Calculated properties

Pb2ZrSnO6 (R3, #146) by HSE06 hybrid DFT -> shear modulus (Hill average) 69.32 GPa, Young's modulus (Hill average) 170.9 GPa, energy of mixing from PbSnO3 and PbZrO3 in the R3c structure -15.75 meV/atom, Poisson's ratio (Hill average) 0.233, longitudinal speed of sound in a polycrystal 4.835 km/s, transverse speed of sound in a polycrystal 2.853 km/s
Ti2Au2AlTl (P-4m2) by r2SCAN meta-GGA -> shear modulus (Hill average) 47.67 GPa, Young's modulus (Hill average) 126.4 GPa, energy of mixing from TiAuAl and TiAuTl in the F-43m structure -4.908 meV/atom, Poisson's ratio (Hill average) 0.326, longitudinal speed of sound in a polycrystal 4.295 km/s, transverse speed of sound in a polycrystal 2.183 km/s
tetragonal KN3 (I4/mcm) by DFT-LDA -> shear modulus (Hill average) 17.11 GPa, Young's modulus (Hill average) 44.18 GPa, elastic constant C11 66.13 GPa, elastic constant C12 31.32 GPa, elastic constant C13 21.79 GPa, elastic constant C33 44.93 GPa; vs experiment: C13 = 11.7 GPa (ultrasonic), C33 = 32.3 GPa (ultrasonic)
Sb2SSeTe (C2/m, #12) by rVV10 -> shear modulus (Hill average) 20.56 GPa, Young's modulus (Hill average) 51.73 GPa, Poisson's ratio (Hill average) 0.258
Mg3Te2Se (Immm, #71) by PET-OMat-S (machine-learned potential) -> shear modulus (Hill average) 33.38 GPa, Young's modulus (Hill average) 81.71 GPa, energy of mixing from MgSe and MgTe in the Fm-3m structure 22.14 meV/atom, Poisson's ratio (Hill average) 0.224, longitudinal speed of sound in a polycrystal 4.540 km/s, transverse speed of sound in a polycrystal 2.708 km/s
A15 Ta3Pt by PET-OMAD-S (machine-learned potential) -> shear modulus (Hill average) 98.50 GPa, Young's modulus (Hill average) 257.9 GPa, elastic constant C11 421.0 GPa, elastic constant C12 127.1 GPa, elastic constant C44 74.97 GPa, highest zone-centre vibration of the computed cell 250.2 cm⁻¹
FeIrCo4 (Pmmm, #47) by SevenNet-l3i5 (machine-learned potential) (remark: not the ground state) -> shear modulus (Hill average) 104.4 GPa, Young's modulus (Hill average) 263.7 GPa, Poisson's ratio (Hill average) 0.263, longitudinal speed of sound in a polycrystal 5.251 km/s, transverse speed of sound in a polycrystal 2.976 km/s, elastic Debye temperature 438.2 K
Li2Ba2ZrS5 (C2/m, #12) by PET-OMat-S (machine-learned potential) -> shear modulus (Hill average) 24.80 GPa, Young's modulus (Hill average) 61.85 GPa, Poisson's ratio (Hill average) 0.247, longitudinal speed of sound in a polycrystal 4.423 km/s, transverse speed of sound in a polycrystal 2.564 km/s, elastic Debye temperature 294.6 K
PdZn5 (Amm2) by MACE-MPA-0 (machine-learned potential) -> shear modulus (Hill average) 31.11 GPa, Young's modulus (Hill average) 82.88 GPa, Poisson's ratio (Hill average) 0.332, longitudinal speed of sound in a polycrystal 3.890 km/s, transverse speed of sound in a polycrystal 1.950 km/s, elastic Debye temperature 266.1 K
Cd3ZnTe2Se2 (C2, #5) by Stillinger-Weber (force field) -> shear modulus (Hill average) 25.74 GPa, Young's modulus (Hill average) 66.32 GPa, highest zone-centre vibration of the computed cell 294.5 cm⁻¹, energy of mixing from Cd3ZnTe4 and Cd3ZnSe4 in the I-42m structure 9.432 meV/atom, Poisson's ratio (Hill average) 0.288, longitudinal speed of sound in a polycrystal 3.871 km/s
CsLaTe2 (P63/mmc, #194) by SevenNet-0 (machine-learned potential) -> shear modulus (Hill average) 8.43 GPa, Young's modulus (Hill average) 22.16 GPa, elastic constant C11 35.66 GPa, elastic constant C12 16.96 GPa, elastic constant C13 13.04 GPa, elastic constant C33 25.52 GPa
MgCu2SiS2Se2 (Fmm2) by PET-OMat-S (machine-learned potential) -> shear modulus (Hill average) 26.98 GPa, Young's modulus (Hill average) 71.36 GPa, Poisson's ratio (Hill average) 0.323, longitudinal speed of sound in a polycrystal 5.045 km/s, transverse speed of sound in a polycrystal 2.581 km/s, elastic Debye temperature 314.1 K